First-principles data

cotunnite (PbCl2) (Pnma), +1.6% uniaxial strain along [100], other dimensions held by HSE06@PBE → calculated lowest direct bandgap 4.997 eV; vs experimental value: PbCl2 (Pnma): band gap = 4.86 eV (probably a direct gap, at an unstated temperature, from optical spectra, on microcrystals embedded in NaCl)